First-principles data

When the Ca-Mg-Pd compound CaMgPd in Pnma is calculated with r2SCAN+rVV10, the computed band gap is 0.00 eV. As measured, CdTe0.2S0.8 (alloy) has an optical gap of 2.0 eV (film, direct allowed transition, Tauc plot). We ran HSE06 on ordered CdTe₀.₂S₀.₈ in I4̄m2 and found that its computed band gap is 1.33 eV. We ran r²SCAN on ordered YSe₀.₅S₀.₅ in R3m and found that its computed band gap is 0.00 eV. When C₄H₁₂NBr in P4/nmm is calculated with HSE06, the computed band gap is 6.13 eV. We ran HSE06 on Li₂CdGeO₄ in Pmn2₁ and found that its computed band gap is 4.18 eV. When the rubidium rhodium sulfide RbRh₅S₈ in C2/m is calculated with HSE06, the computed band gap is 1.55 eV. When KSrP₃O₉ in P1̄ is calculated with HSE06, the computed band gap is 7.48 eV. When SeO₃ in Ama2 is calculated with HSE06, the computed band gap is 3.83 eV. We ran r²SCAN on the Mg-Pd-Sn compound MgPd₂Sn₂ in P3̄m1 and found that its computed band gap is 0.00 eV. When the sodium scandium bromide Na₃ScBr₆ in P3̄1c is calculated with HSE06, the computed band gap is 4.82 eV. Experiment gives Ge2Sb2Te5 (P-3m1) an optical gap of 0.5 eV (hexagonal). We ran r2SCAN+D4 on trigonal Ge₂Sb₂Te₅ and found that its computed band gap is 0.35 eV. Measurements on Cu2SiS3 (Cc) find a band gap of 2.56 eV (powder). When Cu₂SiS₃ in Cmc2₁ is calculated with HSE06, the computed band gap is 2.38 eV.